compound  space group  case  experimental value  method  remark  result
ordered Hf$_{0.5}$Zr$_{0.5}$O$_2$  P$\bar{4}$m2  under uniaxial strain of -1.6% in the [110] direction  -  HSE06@PBE  -  calculated smallest direct gap 6.300 eV
C$_2$Li$_3$NaO$_6$  C2/m  under an applied pressure of 12 GPa  -  GGA-PBE  -  electron effective mass 1.78 m_e
tetragonal HfO$_2$  -  -  -  GGA-PBE  doubtful: it includes the strain energy of another functional's geometry  energy relative to the P21/c structure 54.99 meV/atom
magnesium lead zinc telluride (MgPbZn2Te4)  P-4m2  using the MgCdZn2Te4 cell parameters  -  r²SCAN  -  mean distance to the nearest neighbour 2.677 Å; mean distance from the Pb site to its 4 nearest neighbours 3.047 Å
GaSSbTe$_2$  R3m  -  -  PBE+D3(BJ)  -  formation energy -0.2 eV/atom
ordered HgSe$_{0.75}$Te$_{0.25}$  P3m1  -  -  DFT-LDA  -  lowest optical phonon at the zone centre (negative if imaginary) 16.93 cm⁻¹
GeNi$_2$PtSi$_2$  Pmm2  under an applied pressure of 4 GPa  -  r²SCAN  -  density of states within about 0.4 eV of the Fermi level 0.244 states/eV per atom
ordered Sn$_{0.5}$Ge$_{0.25}$Si$_{0.25}$  C222  -  -  r²SCAN  -  density of states within about 0.2 eV of the Fermi level 0.397 states/eV per atom; mean Fermi velocity 11.37 10⁵ m/s
B2 AlCo  -  +1% biaxial strain parallel to (001)  -  EAM (force field)  -  energy relative to the unstrained cell 0.427 meV/atom; mean in-plane stress, positive in tension 0.542 GPa
tetragonal perovskite BaO$_3$Ti  -  -  highest zone-centre phonon 519 cm⁻¹ (polycrystal, Raman)  PET-OMat-S (machine-learned potential)  without LO-TO splitting  highest zone-center phonon 578 cm-1
Ag$_2$SrTe$_4$Zr  Cmm2  -  -  GGA-PBE  -  formation energy -0.7 eV/atom
BiO$_2$  P4$_2$/mnm  -  -  r²SCAN  -  formation energy -1.0 eV/atom
Bi$_2$FeO$_6$Ru  R3  -  -  PET-OMat-S (machine-learned potential)  without LO-TO splitting  highest zone-center phonon 607 cm-1
O$_2$Si  P6$_2$22  under uniaxial strain of -0.75% in the [1$\bar{1}$00] direction  unstrained O2Si (high quartz (hexagonal, called α in source), P6222): density 2.533 g/cm³ (high-temperature form); unstrained O2Si (β-quartz, P6222): a = 5.01, c = 5.47 Å  GGA-PBEsol  -  lattice constant a 5.059 Å; lattice constant c 5.588 Å; density 2.407 g/cm³; mean distance to the nearest neighbour 1.616 Å; shortest distance from Si to its first shell of neighbours 1.616 Å; longest distance from Si to its first shell of neighbours 1.617 Å
Hf2ZrGeO8  R3m  -  -  RPBE  doubtful: it includes the strain energy of another functional's geometry  formation energy -2.6 eV/atom
N$_2$SiZn  R3m  -2.4% equibiaxial strain in (0001), other strain components zero  -  GGA-PBEsol  -  calculated smallest direct gap 0.923 eV
Pt3LiPd  P21/m  -  -  DFT-LDA  -  calculated band gap 0.0 eV
NbS$_8$Ta$_2$V  Pmmm  -  -  GGA-PBEsol  -  density of states within about 0.4 eV of the Fermi level 0.560 states/eV per atom; spin polarisation near the Fermi level 13.41 %; largest spin moment on one atom 0.677 μB
O$_3$PbZr  Amm2  -  -  GGA-PBEsol  doubtful: it includes the strain energy of another functional's geometry  formation energy -2.6 eV/atom
AuCuSn$_2$  C2/m  -  -  GGA-PBEsol  -  density of states within about 0.4 eV of the Fermi level 0.367 states/eV per atom
F$_6$Mg$_2$OZn$_2$  Pmmn  -  -  SevenNet-l3i5 (machine-learned potential)  -  volume 11 Å³/atom
Pb$_2$Pd$_2$Yb  I4/mmm  under an applied pressure of 4.5 GPa  -  GGA-PBEsol  -  volume 23 Å³/atom
CrF$_6$Hf  Fm$\bar{3}$m  -  -  SevenNet-l3i5 (machine-learned potential)  -  lowest optical phonon at the zone centre (negative if imaginary) -39.45 cm⁻¹
HfRhSi  P$\bar{6}$2m  -  -  PW91  -  density of states within about 0.2 eV of the Fermi level 0.594 states/eV per atom
Mo$_2$N$_2$TaW  P2$_1$/m  ε = +3% along [100], all other strain components zero  -  GGA-PBEsol  -  density of states within about 0.4 eV of the Fermi level 0.339 states/eV per atom; uniaxial stress, positive in tension 15.22 GPa
monoclinic Ga$_2$S$_3$  Cc  -  volume 21.34 Å³/atom (294 K, diffraction)  PET-OMat-S (machine-learned potential)  -  volume 23 Å³/atom
O$_3$SrTi  Pm$\bar{3}$m  fixed SrZrO$_3$ cell  unstrained O3SrTi (cubic perovskite, Pm-3m): smallest direct gap 3.75 eV  GGA-PBEsol  -  calculated smallest direct gap 1.955 eV
CrO  P42/mmc  -1.6% biaxial strain in the (001) plane  -  r²SCAN  -  calculated band gap 1.5 eV
1T-Se$_2$Sn  P$\bar{3}$m1  -1.5% biaxial strain parallel to (0001)  -  DFT-LDA  -  lowest optical phonon at the zone centre (negative if imaginary) 125.0 cm⁻¹
Zn3CTe  P3m1  -  -  GGA-PBEsol  -  formation energy 0.5 eV/atom
ordered Ru$_3$Ge$_{0.5}$Sn$_{0.5}$  R$\bar{3}$m  -  -  PET-OMat-S (machine-learned potential)  -  lowest optical phonon at the zone centre (negative if imaginary) 71.09 cm⁻¹
low-temperature Ir$_2$LaSi$_2$  -  -  Ir2LaSi2 (P4/nmm): band gap 0 eV (a metal, no gap)  GGA-PBEsol  -  calculated band gap 0.0 eV